{"formula": "Sc6TiAlN8", "sg": "Fm-3m", "xc": "LAK", "calculated band gap E_g [eV]": 0.00}
{"formula": "layered LiCoO2", "sg": "R-3m", "case": "(11-20) surface, 7.0 Å film", "xc": "DFT-PBE", "work function φ [eV]": 4.26, "observed": "LiCoO2 (R-3m): work function = 4.36 eV (p-type)"}
{"formula": "Rb2SnI6", "sg": "Fm-3m", "xc": "PBEsol0", "calculated band gap E_g [eV]": 1.26}
{"formula": "MnP-type PtGe", "sg": "Pnma", "case": "(001) facet, film thickness 9.2 Å", "xc": "DFT (LDA)", "remark": "doubtful: it includes the strain energy of another functional's geometry", "surface energy per unit area [J m⁻²]": 1.47}
{"formula": "Fe7Ru", "sg": "P-6m2", "case": "neutral Fe monovacancy (V_{Fe}) (site 3 of 3), simulation box of 24 atoms", "xc": "r2SCAN+rVV10", "spin polarisation near the Fermi level [%]": -13.65, "total spin moment per cell [μ_B]": 49.28, "max. atomic spin moment m_s [μ_B]": 2.887}
{"formula": "Fe6CoNiB8", "sg": "Pm", "xc": "MACE-MPA-0 (machine-learned potential)", "V/N [A^3/atom]": 7.8}
{"formula": "ThRu2B2", "sg": "Fddd", "xc": "DFT-r2SCAN", "cell parameter a [Å]": 6.525, "unit cell dimension b [Å]": 9.021, "c-axis lattice parameter [Å]": 10.10, "calculated density [g/cm3]": 10.19, "average nearest-neighbor distance [Å]": 2.240, "minimum interatomic distance [Å]": 2.082}
{"formula": "K2PdBrCl3", "sg": "Amm2", "xc": "DFT-PBEsol", "frequency of the highest optical mode at Γ in the computed cell [1/cm]": 334.3, "mixing enthalpy with respect to P4/mmm K2PdBr4 and P4/mmm K2PdCl4 [meV per atom]": 0.967}
{"formula": "C16 Zr2Ni", "sg": "I4/mcm", "xc": "DFT-PBE", "cell parameter a [Å]": 6.501, "c-axis lattice parameter [Å]": 5.240, "calculated density [g/cm3]": 7.233, "average nearest-neighbor distance [Å]": 2.715, "minimum interatomic distance [Å]": 2.620, "observed": "a = 6.49, c = 5.27 Å (CuAl2 type), density = 7.234 g/cm³ (single crystal, 293 K)"}
{"formula": "Ba3Zr2O7", "sg": "I4/mmm", "case": "neutral Zr monovacancy (V_{Zr}), simulation box of 24 atoms", "xc": "DFT-PBE", "total spin moment per cell [μ_B]": 4, "max. atomic spin moment m_s [μ_B]": 0.742}
{"formula": "Ga2AlP3", "sg": "P3m1", "case": "(11-20) surface, 5.8 Å film", "xc": "DFT-PBE", "electron affinity χ [eV]": 5.07}
{"formula": "Ti2Ga", "sg": "P63/mmc", "case": "(10-10) facet, film thickness 15.5 Å", "xc": "DFT (LDA)", "average DOS within approximately ±0.2 eV of the Fermi level [states/eV per atom]": 1.400}
{"formula": "YPtGa3", "sg": "I-4m2", "case": "neutral Pt vacancy, 25-atom cell, from the pure elements", "xc": "DFT-PBEsol", "ΔE_f [eV]": 1.92}
{"formula": "V", "sg": "Im-3m", "xc": "DFT-PBE", "cell parameter a [Å]": 2.995, "observed": "a = 3.028 Å (bcc, calcium-reduced metal)"}
{"formula": "cubic GaP", "case": "(110) facet, film thickness 11.7 Å", "xc": "DFT-PBE", "ionization potential [eV]": 5.32, "observed": "ionisation energy = 6.01 eV ((110) face)"}
{"formula": "LaTiSi2", "sg": "Pmn21", "case": "(100) surface, 5.6 Å film", "xc": "DFT-PBEsol", "average nearest-neighbor distance [Å]": 2.604, "slab thickness between the outermost nuclei [Å]": 4.333, "minimum interatomic distance [Å]": 2.395}
{"formula": "Zn5S4Se", "sg": "R3m", "xc": "Stillinger-Weber (force field)", "lowest Γ-point phonon frequency excluding acoustic modes (imaginary reported as negative) [1/cm]": 46.67}
{"formula": "rutile-type SiO2", "xc": "DFT-HSE06", "calculated widest gap in the density of states around E_F [eV]": 7.110, "calculated gap between the highest occupied and lowest unoccupied levels [eV]": 7.110, "observed": "optical gap = 8.75 eV (single crystal, 290 K, optical absorption threshold)"}
{"formula": "Bi2O2Se", "sg": "I4/mmm", "case": "(101) facet, film thickness 11.2 Å", "xc": "PET-OMat-S (machine-learned potential)", "surface energy per unit area [J m⁻²]": 0.37}
{"formula": "ordered Hf0.25Zr0.25Ti0.5N", "sg": "Pmmm", "case": "neutral Hf monovacancy (V_{Hf}), simulation box of 32 atoms", "xc": "DFT-PBEsol", "average DOS within approximately ±0.4 eV of the Fermi level [states/eV per atom]": 0.386}
{"formula": "ordered TaAs0.25P0.75", "sg": "C2", "xc": "PET-OMat-S (machine-learned potential)", "heat of formation [eV/atom]": -0.81}
{"formula": "Co5Ni", "sg": "P2/m", "case": "(001) surface, 6.0 Å film", "xc": "DFT (LDA)", "work function φ [eV]": 5.20}
{"formula": "LaCu2", "sg": "P6/mmm", "case": "(11-20) facet, film thickness 4.3 Å", "xc": "DFT-PBEsol", "average nearest-neighbor distance [Å]": 2.595, "slab thickness between the outermost nuclei [Å]": 2.103, "minimum interatomic distance [Å]": 2.428}
{"formula": "ordered Hf0.25Ti0.75Si", "sg": "Pm", "case": "neutral Ti monovacancy (V_{Ti}) (site 3 of 3), relative to the pure elements, supercell of 32 atoms", "xc": "DFT-PBEsol", "ΔE_f [eV]": 3.47}